Simulation summary

We ran HSE06 on the (010) CoNiCu$_{4}$ surface in Cm (slab thickness = 4.9 Å) (remark: doubtful) and found that its WF is 4.27 eV. When Ge23Se in P1 (middle pair) is calculated with HSE06, the theoretical HOMO-LUMO gap is 0.162 eV. When Ni substituting for Pb in rock-salt PbSe in Fm-3m (1 in 16) is calculated with DSH, the theoretical maximum gap around the Fermi energy is 0.678 eV, the theoretical HOMO-LUMO gap is 0.678 eV, the total spin moment per cell is 2 μB and the maximum local spin moment is 1.836 μB. In the lab, undoped PbSe (Fm-3m) shows a band gap of 0.27 eV (powder, diffuse reflectance). When the (001) Ca$_{8}$Mg$_{2}$Rh surface in C2/m (slab thickness = 20.1 Å) is calculated with HSE06, the WF is 2.86 eV. We ran vdW-DF3-opt2 on Se$_\text{As}$ in La$_{2}$PdZnAs$_{2}$O$_{2}$ in P$\bar{4}$m2 (substitution level 1/8) (remark: doubtful: it includes the strain energy of another functional's geometry) and found that its substitution energy is -0.86 eV. We ran r2SCAN on Cu substituting for Cd in Mg2CdZnO4 in I-42m (1 in 8) and found that its lattice parameter a is 4.680 angstrom, its lattice parameter c is 9.256 angstrom, its mean dopant-site bond length (CN = 4) is 2.007 angstrom and its volumetric strain based on volume per atom is -1.034 %. We ran PBEsol on the (11$\bar{2}$0) LaY$_{4}$Se$_{5}$ surface in R$\bar{3}$m (slab thickness = 4.0 Å) and found that its surface energy is 0.98 J/m2. We ran PET-MAD-S 1.6 (machine-learned potential) on Pd$_{4}$Au$_{4}$Ag in I4/mmm (remark: without LO-TO splitting) and found that its maximum zone-center phonon frequency (no LO-TO splitting) is 167 cm^-1. When the (100) surface of Sc6Zr2O in C2/m (5.8 Å film) is calculated with TM, the DOS within ~0.2 eV of E$_{F}$ is 1.165 states/eV per atom. We ran r2SCAN on Ru2CoNiAl4 in I4/mmm and found that its formation energy from the elements is -0.67 eV/atom. We ran r2SCAN on YAgCu in I4mm and found that its lattice parameter a is 3.579 angstrom and its lattice parameter c is 9.085 angstrom. When the (010) ordered Zr$_{0.5}$Ti$_{0.5}$Si$_{0.5}$Ge$_{0.5}$ surface in Pm (slab thickness = 12.9 Å) is calculated with HSE06 (remark: doubtful: it includes the strain energy of another functional's geometry), the surface energy is 1.73 J/m2.